DFT results

With HSE, we obtain for Sb substituting for Se (site 3 of 5) in W4Se5Te3 (P3m1) (1 in 15) a theoretical max. energy gap near E_F of 0.780 eV and a theoretical E_LUMO − E_HOMO of 0.000 eV.
With r²SCAN, we obtain for O_N in lithium nitride hydride (I41/a) (1-in-10 replacement) a theoretical max. energy gap near E_F of 2.479 eV and a theoretical E_LUMO − E_HOMO of 0.000 eV.
Calculations on HfSiC2 (P3m1) with GGA-PBE yield a theoretical max. energy gap near E_F of 0.915 eV and a theoretical E_LUMO − E_HOMO of 0.915 eV.
Calculations on B_C (site 1 of 2) in SnSi3C4 (R3m) (-0.5% biaxial strain in the (111) plane (indexed on the ordered cell), 1 in 16) with HSEsol yield a theoretical max. energy gap near E_F of 1.587 eV and a theoretical E_LUMO − E_HOMO of 0.000 eV.
With HSE06@PBE, we obtain for InGa2AlO6 (Cm) a theoretical max. energy gap near E_F of 3.240 eV and a theoretical E_LUMO − E_HOMO of 3.240 eV.
With HSE06@PBE, we obtain for As_O (site 4 of 6) in La3YO6 (P3m1) (1-in-18 replacement) a theoretical max. energy gap near E_F of 2.685 eV, a theoretical E_LUMO − E_HOMO of 0.840 eV, a total spin magnetic moment of the cell of 1 μB and a highest spin magnetic moment among all atomic sites of 0.244 μB.
Calculations on a neutral N vacancy (site 1 of 6) in YScN2 (P3m1) (36-atom cell) with GGA-PBEsol yield a theoretical max. energy gap near E_F of 0.355 eV and a theoretical E_LUMO − E_HOMO of 0.000 eV.
Calculations on AlGaN2 (R-3m) with PBE0@PBE yield a theoretical max. energy gap near E_F of 4.148 eV and a theoretical E_LUMO − E_HOMO of 4.148 eV.
When LaAlO3 (perovskite, R-3c) is measured, the band gap is 5.6 eV. With HSE06@PBE, we obtain for LAO (I4/mcm) a theoretical max. energy gap near E_F of 5.253 eV and a theoretical E_LUMO − E_HOMO of 5.253 eV.
Calculations on Sn_Sb (next to 3 Al and 1 In) in InAlSb2 (R3m) (1-in-14 replacement) with mBJ yield a theoretical max. energy gap near E_F of 0.993 eV and a theoretical E_LUMO − E_HOMO of 0.000 eV.
With HSE, we obtain for Al3PAs2 (P3m1) a theoretical max. energy gap near E_F of 2.120 eV and a theoretical E_LUMO − E_HOMO of 2.120 eV.
Calculations on Pb substituting for Y in ScYAlN3 (P3m1) (1 in 4) with HSE (remark: doubtful: the moment doesn't fit the electron count, so bands are partly filled on this k-mesh) yield a theoretical max. energy gap near E_F of 0.424 eV, a theoretical E_LUMO − E_HOMO of 0.000 eV, a total spin magnetic moment of the cell of 0.748 μB and a highest spin magnetic moment among all atomic sites of 0.137 μB.
Experiment gives MgGeN2 (Pna21) a band gap of 4.28 eV (film, optical transmittance). Calculations on Sb substituting for Mg in MgGeN2 (R-3m) (1 in 7) with r²SCAN yield a theoretical max. energy gap near E_F of 1.508 eV and a theoretical E_LUMO − E_HOMO of 0.000 eV.
With HSE06@PBE, we obtain for Hf3ZrO8 (Pmm2) a theoretical max. energy gap near E_F of 6.409 eV and a theoretical E_LUMO − E_HOMO of 6.409 eV.
With HSE, we obtain for In substituting for Sn (site 2 of 3) in MgSnO2 (Pm) (1 in 6) (remark: doubtful: the run may have ended in a false, metastable or unconverged electronic or spin state) a theoretical max. energy gap near E_F of 1.518 eV, a theoretical E_LUMO − E_HOMO of 0.000 eV, a total spin magnetic moment of the cell of 0.000 μB and a highest spin magnetic moment among all atomic sites of 0.000 μB.
As measured, Ba0.5Sr0.5TiO3 (alloy, Pm-3m) has an optical gap of 3.05 eV (film, spin-coated at 5500 rpm on Si, annealed at 850 C, Tauc plot from reflectance). With HSE, we obtain for BST50 (Pm) a theoretical max. energy gap near E_F of 3.466 eV and a theoretical E_LUMO − E_HOMO of 3.466 eV.
With GGA-PBE, we obtain for In_Cd in Pb3CdS4 (R-3m) (1-in-4 replacement) a theoretical max. energy gap near E_F of 0.515 eV and a theoretical E_LUMO − E_HOMO of 0.000 eV.
With HSE, we obtain for GeTiO4 (Cmmm) a theoretical max. energy gap near E_F of 2.761 eV and a theoretical E_LUMO − E_HOMO of 2.761 eV.
With GGA-PBE, we obtain for V_N⁰ (next to 1 Ge and 2 Si) in GeSiN2O (P21) (30 atoms/cell) a theoretical max. energy gap near E_F of 1.471 eV and a theoretical E_LUMO − E_HOMO of 0.592 eV.
Calculations on WMoSeTe3 (P3m1) with GGA-PBEsol yield a theoretical max. energy gap near E_F of 0.626 eV and a theoretical E_LUMO − E_HOMO of 0.626 eV.
With PBEsol0, we obtain for V_O⁰ (next to 1 Hf and 2 Zr) in HfTiZr2O8 (C222) (36 atoms/cell) a theoretical max. energy gap near E_F of 3.362 eV and a theoretical E_LUMO − E_HOMO of 1.882 eV.
Experimentally, undoped LiInS2 (Pna21) has a band gap of 3.56 eV (298 K). With r²SCAN, we obtain for Sb_S in chalcopyrite lithium indium sulfide (doped with 6.25% antimony) a theoretical max. energy gap near E_F of 0.827 eV and a theoretical E_LUMO − E_HOMO of 0.794 eV.
When undoped GaP (sphalerite, F-43m) is measured, the band gap is 2.24 eV (298 K). With optB88-vdW, we obtain for a neutral Ga-on-P antisite in GaP (R-3m) (under +0.75% of biaxial strain in the (0001) plane, 28-atom cell) a theoretical max. energy gap near E_F of 0.542 eV and a theoretical E_LUMO − E_HOMO of 0.000 eV.
With LDA, we obtain for V_Mg⁰ (next to 4 Te) in Mg2Hg3STe4 (Cm) (30 atoms/cell) a theoretical max. energy gap near E_F of 0.466 eV and a theoretical E_LUMO − E_HOMO of 0.000 eV.
In experiments on MgSnO3 (phase not stated), the optical gap is 3.38 eV (film, direct allowed, spray-deposited from 1:1 Mg:Sn solution, annealed at 500 C, Tauc plot). With LDA, we obtain for ilmenite-type MgSnO3 (R-3) a theoretical max. energy gap near E_F of 2.593 eV and a theoretical E_LUMO − E_HOMO of 2.593 eV.
With GGA-PBEsol, we obtain for a 2D sheet of InSbSe3 a theoretical max. energy gap near E_F of 0.670 eV and a theoretical E_LUMO − E_HOMO of 0.670 eV.
With HSE, we obtain for Mg6S5Se (P3m1) a theoretical max. energy gap near E_F of 3.804 eV and a theoretical E_LUMO − E_HOMO of 3.804 eV.
With GGA-PBEsol, we obtain for V_Mg⁰ in a sheet of MgNSe3 (30 atoms/cell) a theoretical max. energy gap near E_F of 0.558 eV and a theoretical E_LUMO − E_HOMO of 0.000 eV.
Calculations on Pb substituting for Bi in tetragonal scheelite BiVO4 (I41/a) (1 in 4) with GGA-PBEsol yield a theoretical max. energy gap near E_F of 1.671 eV and a theoretical E_LUMO − E_HOMO of 0.000 eV.
With r²SCAN+D3(BJ), we obtain for Ga2AlP3 (P3m1) a theoretical max. energy gap near E_F of 1.898 eV and a theoretical E_LUMO − E_HOMO of 1.898 eV.
With PBEsol0, we obtain for V_S⁰ (site 2 of 3) in HfSnS3Se (P3m1) (24 atoms/cell) (remark: doubtful: the moment doesn't fit the electron count, so bands are partly filled on this k-mesh) a theoretical max. energy gap near E_F of 0.806 eV, a theoretical E_LUMO − E_HOMO of 0.000 eV, a total spin magnetic moment of the cell of 1.5 μB and a highest spin magnetic moment among all atomic sites of 0.187 μB.
With HSE06@PBE, we obtain for Na4TlCl4Br (R-3m) a theoretical max. energy gap near E_F of 4.320 eV and a theoretical E_LUMO − E_HOMO of 4.320 eV.